- AlB7N8 [Cm], (001) plane strained biaxially by +2%: CHGNet 0.3.0 (machine-learned potential) mean atomic volume 7 A^3/atom
- WCoCuAl [Pmm2]: PBEsol mean atomic volume 13 A^3/atom
- YAlN2 [R-3m]: MACE-MPA-0 (machine-learned potential) mean atomic volume 11 A^3/atom
- SiGe [P3m1]: PBEsol mean atomic volume 21 A^3/atom
- Sc2TaNbO8 [P2]: MACE-MPA-0+D3(BJ) (machine-learned potential) mean atomic volume 12 A^3/atom
- Ta5P6 [P63/mcm]: PET-OMAD-S (machine-learned potential) mean atomic volume 16 A^3/atom
- TiSiC2 [P63mc]: LDA mean atomic volume 11 A^3/atom
- TiWCr2C2 [P4mm]: PBEsol mean atomic volume 11 A^3/atom
- Ba3ZnP2S [P4/mmm], at 1.5 GPa: PET-MAD-S 1.6 (machine-learned potential) mean atomic volume 32 A^3/atom
- Mo2Re2S7Se [P3m1], (0001) plane strained biaxially by +1.5%: PBE+D3(BJ) mean atomic volume 18 A^3/atom
- Li2MgTl [Fm-3m]: rev-vdW-DF2 mean atomic volume 19 A^3/atom; vs measured: volume 19.68 Å³/atom (diffraction)
- GaAlN2 [P3m1]: PBE mean atomic volume 11 A^3/atom